First-principles data

## HgAg$_2$O$_2$ [P4$_1$2$_1$2]
r2SCAN+rVV10 results
compression modulus: 65 GPa

## Sn$_3$ICl$_5$ [Amm2]
optB86b-vdW results
E$_f$: -1.1 eV/atom

## LiNaK$_2$O$_2$ [Ibam]
HSE06 results
calculated smallest valence-to-conduction band separation at the same k-point: 4.35 eV

## β-Yb$_2$Si$_2$O$_7$, U: 5, valence: 3
r2SCAN+U, with Yb³⁺ and U = 5 eV results
position of the highest occupied 4f level (r2SCAN+U): -2.7 eV
lowest empty 4f level in r2SCAN+U: 3.3 eV

## Sn(IO3)4 [P-1]
r2SCAN+rVV10 results
mean atomic volume: 15 A^3/atom
measured: volume = 15.65 Å³/atom (296 K, diffraction)

## LaCrTeO6 [P-31c]
r2SCAN+U results
calculated smallest valence-to-conduction band separation at the same k-point: 3.28 eV

## Ga$_6$Co$_5$Ba [P6/mmm]
r2SCAN results
remark: the magnetic order is undecided
max. atomic moment: 1.97 μB
μ$_{0M}$: 0.00 T
spin polarization ratio at the Fermi energy (absolute value): 0.0 %
energy gain of the FM state over the most stable alternative spin configuration: -2 meV per magnetic atom

## Mn$_2$O$_3$ [Immm]
r2SCAN+U results
remark: the magnetic order is undecided
magnetization M: 0.0 μB/atom

## RbBr2Cl [P4/mmm]
r2SCAN results
ρ: 2.70 g/cc
E$_{hull}$ (compound itself excluded from the hull): 39 meV atom⁻¹
crystal binding energy relative to isolated atoms: 2.28 eV/atom

## IrW [Cmcm]
PBE results
compression modulus: 318 GPa

## AlMo$_3$Y$_2$ [P6$_3$/mmc]
PBE results
magnetization M: 0.0 μB/atom

## RuCoBaH$_6$ [Cc]
r2SCAN results
calculated smallest valence-to-conduction band separation at the same k-point: 0.84 eV